Calculated properties

Ge2SSe (P21/m), sheet, 3 layers by rev-vdW-DF2 → IP 4.88 eV; vs observed: Ge2SSe (alloy, Pnma): ionisation energy 5.6 eV (XPS)
Mg₂AsI (No. 160), (112̄0)-oriented surface, 6.7 Å thick film by GGA-PBE → IP 4.91 eV
wurtzite InN (No. 186), (112̄0)-oriented surface, 5.3 Å thick film by GGA-PBE → IP 5.19 eV
CuYOTe (No. 156), (112̄0)-oriented surface, 6.0 Å thick film by GGA-PBE → IP 4.18 eV
tetragonal scheelite VBiO₄, (001)-oriented surface, 11.8 Å thick film by HSE → IP 8.16 eV
Al₂Ga₂InSb₅ (No. 44), (100)-oriented surface, 4.5 Å thick film by GGA-PBE → IP 4.95 eV
ZrCl₂, nanosheet by PBEsol+SOC → IP 3.94 eV
MoWO₆ (No. 26), nanosheet, N = 2 layers by HSE06@PBE (remark: doubtful) → IP 9.96 eV